Computed values

Within MACE-MPA-0 (machine-learned potential), CoNi₃Si₈ [C2/m, #12] is found to have a volume per atom of 13.3 Å³/atom.

A freestanding sheet of CrPCl (two monolayers in the same orientation, phosphorus above chlorine) was studied in rev-vdW-DF2, where its magnetization M equals 0.67 μB/atom.

Within LDA, Mn₃Fe₃SnGe [P6̄m2, #187] (superlattice period 1 + 1) is found to have a magnetization M of 1.29 μB/atom.

HgZnTeSe [R3m, #160] was studied in PBEsol, where its ΔE_f equals -0.29 eV per atom.

A freestanding sheet of WSeTe (two monolayers in the same orientation, selenium above tungsten) was studied in HSE06@PBE, where its calculated smallest direct gap equals 1.497 eV.

In₃PSb₂ [P3m1, #156] was studied in PBEsol, where its ΔE_f equals -0.07 eV per atom.

Within RPBE, TaNbAsP [Pmm2] (2 + 2 superlattice) is found to have a DOS near E_F (about ±0.4 eV) of 0.263 states/eV per atom.

Within PBEsol, HfTiSi₂C₄ [P3m1, #156] (superlattice period 2 + 2) (remark: doubtful) is found to have a hole effective mass m_h* harmonically averaged over directions of 3.278 mₑ.

A freestanding sheet of MoSeTe (double layer, interlayer rotation 180°, Te at the Se top site) was studied in vdW-DF, where its binding energy per unit area between the two layers equals 0.215 J m⁻².

Within HSE06@PBE, CdZnTe₂ [P3m1, #156] is found to have a calculated band gap E_g of 1.55 eV.

Within r2SCAN, cubic barium lead oxide (remark: doubtful) is found to have a DOS near E_F (about ±0.4 eV) of 0.096 states/eV per atom.

A freestanding sheet of molybdenum(IV) telluride was studied in r2SCAN+rVV10, where its ionisation energy equals 5.08 eV.

Fe₂PtPd [Pmmm, #47] was studied in PBEsol, where its magnetization M equals 1.63 μB/atom.

Within SevenNet-0+D3(BJ) (machine-learned potential), NaTaO3 [Amm2] (remark: doubtful) is found to have a ΔE_f of -2.71 eV per atom. In the lab, NaTaO3 (orthorhombic perovskite, Pnma) shows a formation enthalpy of -1378 kJ/mol (powder, 298 K, oxide melt solution calorimetry with thermochemical cycle).

Within PBE+D3(BJ), a freestanding sheet of Sb₂Se₂Te (double layer, interlayer rotation 180°, Se at the Te top site) is found to have an ionisation energy of 5.06 eV.

Within r2SCAN+D3(BJ), a freestanding sheet of InGaSeTe (double layer, interlayer rotation 180°, Se at the Te top site) (remark: doubtful) is found to have an ionisation energy of 4.90 eV.